Computed values

## hcp Ag (space group No. 194)
WC results
volume per atom: 16.8 Å^3/atom
experiment: volume 17.81 Å³/atom (diffraction)